First-principles data

formula  space group  system  method  volume per atom [A^3/atom]  measured
ordered InSe₀.₇₅S₀.₂₅  Pm3̄m, no. 221  under uniaxial strain of -1.5% in the [111] direction  r2SCAN  25  -
MnCdIn₂Cl₆  R3, no. 146  -  PBEsol  28  -
AgAl3  P4/mmm  -3% biaxial strain in the (001) plane  LDA  15  -
body-centered cubic Na  -  -  SevenNet-0 (machine-learned potential)  37  volume 37.71 Å³/atom (5 K, diffraction)